Benchmark for C4H16Fe3N4Se4 (C2/c)

Volume. Calculations give 10.67 Å³/atom with r²SCAN+rVV10. In the lab it is 10.92 Å³/atom (90 K, diffraction).